Calculated properties

[DFT (PBE)] RhRu in No. 65: electronic density of states near the Fermi level (within about 0.2 eV) = 1.703 states/eV per atom, average band velocity magnitude at E_F = 3.982 10⁵ m/s
[r2SCAN meta-GGA] Ga2In2As3F3 in No. 146, on the lattice of In2Ga2P3F3: electronic density of states near the Fermi level (within about 0.2 eV) = 0.195 states/eV per atom
[optB88-vdW] ZnMg2O3 in No. 139, +0.8% biaxial strain in the (001) plane: volume per atom = 9.9 Å³ per atom
[HSE06 hybrid DFT] LuYO3 in No. 156: theoretical band gap = 5.96 eV
[DFT (PBEsol)] SrLi9Co2 in P6/mmm: mass density = 2.054 g/cm^3, average nearest-neighbour interatomic distance = 2.623 Å, cell parameter a = 9.198 Å, c-axis lattice parameter = 2.957 Å, mean distance between the strontium site and the 2 closest atoms = 2.957 Å
[r2SCAN meta-GGA] BiPb2ScO6 in No. 225, on the lattice of ScPb2TaO6: theoretical band gap = 2.89 eV
[HSEsol] SnPbO3 in No. 99: theoretical band gap = 2.26 eV [experiment: SnPbO3 (Fd-3m): band gap = 2.8 eV (powder, UV-vis diffuse reflectance)]
[PET-OMat-S (machine-learned potential)] Li4AuInGe2 in R-3m: C11 = 84.36 GPa, C12 = 29.31 GPa, C13 = 19.71 GPa, C33 = 90.14 GPa, C44 = 5.70 GPa
[DFT (PBE)] Ru5Ta3B2 in No. 127: electronic density of states near the Fermi level (within about 0.4 eV) = 0.250 states/eV per atom
[SCAN] B2 MgAg in No. 221: electronic density of states near the Fermi level (within about 0.2 eV) = 0.268 states/eV per atom, average band velocity magnitude at E_F = 13.50 10⁵ m/s, Hill-averaged shear modulus G_H = 37.10 GPa, Hill Young's modulus E_H = 96.05 GPa, C11 = 104.1 GPa, C12 = 64.79 GPa [experiment: C11 = 83.8 GPa (single crystal, 300 K, ultrasonic pulse-echo), C12 = 56.4 GPa (at 300 K, by ultrasonic pulse-echo, on a single crystal)]
[PBE+rVV10L] ordered W0.5Mo0.5 in No. 65 (remark: doubtful: it includes the strain energy of another functional's geometry): total energy with respect to the P21/m structure = -1.00 meV/atom
[DFT (PBE)] CuAu-ordered InCuSe2, +3% uniaxial strain along [001], other dimensions held (remark: without LO-TO splitting): ω_max(Γ) = 190 1/cm [experiment: unstrained InCuSe2 (I-42d): highest zone-centre phonon = 212 cm⁻¹ (unpolarised far-infrared reflectivity)]
[PET-OMat-S (machine-learned potential)] RhIrO4 in Cmmm, +3.38% shear strain between [100] and [001]: strain energy per atom = 4.354 meV/atom, shear stress σ_s = 3.832 GPa
[MACE-MPA-0 (machine-learned potential)] Ni3CoTi4Si4 in No. 6: Hill-averaged shear modulus G_H = 84.32 GPa, Hill Young's modulus E_H = 216.7 GPa, ν_H = 0.285, polycrystalline longitudinal sound velocity = 7.049 km s⁻¹, aggregate shear-wave velocity V_S = 3.867 km s⁻¹, Debye temperature derived from elastic moduli = 542.8 K
[r2SCAN+D3(BJ)] SiPCl in No. 1 (remark: doubtful): m_e* = 0.84 m₀
[SevenNet-l3i5 (machine-learned potential)] BaHfZn2 in P4/mmm, -1% uniaxial strain along [110] (remark: doubtful: it relaxed to a cell whose proportions differ from the given one's by over 8%; without LO-TO splitting): ω_max(Γ) = 161 1/cm
[r2SCAN+rVV10] Ni2LaB2C in No. 139: theoretical band gap = 0.00 eV
[DFT (PBE)] perovskite CrLuO3 (remark: not the ground state; doubtful): enthalpy of formation = -2.74 eV per atom
[PET-OMat-S (machine-learned potential)] Ti2NbAl5 in Pmm2, -1% biaxial strain in the (100) plane: volume per atom = 16.0 Å³ per atom
[DFT (PBEsol)] Cd3HgS3Te in No. 8 (remark: doubtful: the gap is so narrow that the bands may be crossed or inverted): theoretical smallest direct gap = 0.051 eV
[PET-OMat-S (machine-learned potential)] A15 Mo3Si in No. 223: polycrystalline longitudinal sound velocity = 6.877 km s⁻¹, aggregate shear-wave velocity V_S = 3.877 km s⁻¹, Debye temperature derived from elastic moduli = 523.6 K [experiment: Debye temperature = 450 K]
[DFT (PBEsol)] Mo3TiGe8 in No. 6, -3% uniaxial strain along [100], other dimensions held: electronic density of states near the Fermi level (within about 0.4 eV) = 0.363 states/eV per atom, strain energy per atom = 13.19 meV/atom, σ (uniaxial, tension positive) = -9.132 GPa
[PET-OMat-S (machine-learned potential)] FePtNi2 in Pmma, +1.5% biaxial strain in the (100) plane: volume per atom = 12.7 Å³ per atom
[DFT (PBE)] HfNbO4 in Cmmm: enthalpy of formation = -2.91 eV per atom